Task: estimate the GGA-PBE result for B2NP in P-6m2.
Answer: calculated band gap 0.43 eV

Q: What does mBJ give for ordered CdS0.875Se0.125 in P2/m?
A: The calculated band gap is 1.30 eV.

Task: estimate the HSE06@PBE result for WSeTe in P-3m1.
Answer: calculated band gap 0.96 eV

Task: estimate the GW (G0W0 from PBE) result for zinc blende ZnSe (+1% biaxial strain in the (111) plane).
Answer: calculated band gap 1.97 eV
In the lab, unstrained ZnSe (F-43m) shows a band gap of 2.82 eV.

Task: estimate the PBE+D2 result for ordered CdSe0.5Te0.5 in P3m1.
Answer: calculated band gap 0.17 eV

Q: What does HSE06@PBE give for beta-trisilicon tetranitride (+1.5% biaxial strain in the (0001) plane)?
A: The calculated band gap is 5.77 eV.
Experiment gives unstrained Si3N4 (amorphous) a band gap of 5.0 eV (approximate value).

Task: estimate the LDA result for corundum divanadium trioxide in R-3c (on the lattice of Cr2O3).
Answer: calculated band gap 0.00 eV
Experimentally, unstrained V2O3 (phase not stated) has a band gap of 0.6 eV (approximate, insulating phase below about 150 K).

Q: What does LDA (VWN) give for SnCdO2 in I4mm?
A: The calculated band gap is 0.59 eV.

Task: estimate the RPBE result for Pd2BaAs2 in C2/m.
Answer: calculated band gap 0.00 eV
In the lab, Pd2BaAs2 (P4/mmm) shows a band gap of 0 eV (a metal, no gap).

Q: What does GLLB-SC give for ordered Ge0.5Si0.5O2 in Cmmm (+0.5% biaxial strain in the (100) plane)?
A: The calculated band gap is 4.76 eV.

Q: What does GGA-PBE give for Cu2Mg Laves phase (at 5 GPa)?
A: The calculated band gap is 0.00 eV.
Experimentally, Cu2Mg (Fd-3m) at ambient pressure has a band gap of 0 eV (metallic, no gap).

Q: What does rSCAN give for SnSi5 in Cmc21?
A: The calculated band gap is 0.46 eV.